First-principles data

At the DFT-LDA level, the (11-20) surface of ZnSnN2 (P3m1) (6.8 Å film) shows an electron affinity of 5.4 eV.

At the PET-OMat-S (machine-learned potential) level, the (101) surface of Ta2Si (I4/mcm) (7.9 Å film) shows a surface energy of 2.5 J/m2.

According to spline MEAM (force field), Mo (Im-3m) has a volume of 16 Å³/atom. When Mo (Im-3m) is measured, the volume is 15.57 Å³/atom (diffraction).

At the optB86b-vdW level, a two-dimensional structure of 3R-MoS<sub>2</sub> (R3m) (3 layers) shows a mean electron mass of 0.76 m_e.

At the SevenNet-l3i5 (machine-learned potential) level, the (0 0 1) SnAuCu surface (I4/mmm) (12.8 Å film) shows a surface energy of 0.5 J/m2.

At the PBEsol+D3(BJ) level, a substitutional Mg impurity at the Al site in AlGa<sub>2</sub>P<sub>2</sub>As (P3m1) (1 in 4) (remark: doubtful) shows a net spin moment of the cell of 0.000 μB and a largest spin moment on one atom of 0.000 μB.

According to r²SCAN, O3-CoNaO<sub>2</sub> (R-3m) has a calculated band gap of 1.8 eV.

At the GGA-PBEsol level, the (1 0 0) VNa<sub>3</sub>O<sub>4</sub> surface (I-42m) (12.5 Å film) shows an ionization energy of 5.4 eV.

At the r2SCAN+D3(BJ) level, a two-dimensional structure of alpha-SnO (3 layers) shows an electron affinity of 3.8 eV. Measurements on SnO (P4/nmm) find an electron affinity of 3.8 eV (printed film about 4 nm thick, UPS).

At the rVV10 level, a two-dimensional structure of MnPSe<sub>3</sub> (C2/m) (2 layers) (remark: not the ground state) shows a work function of 5.0 eV.

According to PBE+D3(BJ), the (100) surface plane of alpha-CdSO₄ (13.1-Å-thick slab) has an electron affinity of 4.6 eV.

According to GFN1-xTB (tight binding), Ge<sub>3</sub>Si<sub>5</sub> (Cm) has a volume of 23 Å³/atom.

According to PBE+D3(BJ), the (0 1 0) ZnMg<sub>3</sub>O<sub>4</sub> surface (C2/m) (4.5 Å film) has an electron affinity of 3.7 eV.

At the GGA-PBEsol level, the (0 1 0) Mo<sub>2</sub>Nb surface (Fmmm) (4.5 Å film) shows a mean distance to the nearest neighbour of 2.576 Å, a distance between the film's outermost nuclei of 2.336 Å and a shortest distance between two atoms of 2.508 Å.

According to MACE-MPA-0 (machine-learned potential), MgCaF<sub>4</sub> (P4/mmm) (remark: doubtful: the cell and its end members may not have kept one structure) has an energy of mixing from CaF2 and MgF2 in the Fm-3m structure of 49.70 meV/atom.

At the PBE+D3(BJ) level, a neutral Se vacancy (next to 1 Ge and 2 Sn) in Sn<sub>2</sub>GeSe<sub>6</sub> (C2/m) (27-atom cell) shows a mean outward shift of the defect site's first shell of neighbours of 0.218 Å and a largest shift of a host atom of 0.342 Å.

At the optB86b-vdW level, the (0 0 1) PtIrSi<sub>2</sub> surface (P2<sub>1</sub>/m) (6.1 Å film) (remark: doubtful: it includes the strain energy of another functional's geometry) shows a surface energy of 2.1 J/m2.

According to GGA-PBEsol, a substitutional Sb impurity at the S site in Mg<sub>4</sub>Se<sub>3</sub>S (Pm-3m) (1 in 4) (remark: doubtful: it includes the strain energy of another functional's geometry) has a substitution energy of 3.6 eV.

According to GGA-PBE, Ni2GeSi (Pmn21) has a density of states within about 0.2 eV of the Fermi level of 0.316 states/eV per atom.

At the PBE+D4 level, A-type La<sub>2</sub>O<sub>3</sub> (remark: doubtful: it includes the strain energy of another functional's geometry) shows an energy of formation of -3.6 eV/atom. As measured, it has a formation enthalpy of -1790 kJ/mol (298 K, thermochemical tables).

According to GGA-PBEsol, the (110) surface of B2 NiMn (Pm-3m) (8.1 Å film) has a work function of 4.7 eV.

At the DFT-LDA level, the (11-20) VSiC<sub>2</sub> surface (P3m1) (4.7 Å film) shows a calculated band gap of 0.0 eV.

According to GGA-PBE, half-Heusler FeNbSb has a lattice constant a of 5.953 Å. As measured, it has a = 5.956 Å (300 K, powder XRD).

At the DFT-LDA level, HfSn2GeO8 (P2/m) (remark: doubtful: it includes the strain energy of another functional's geometry) shows an energy of formation of -2.4 eV/atom.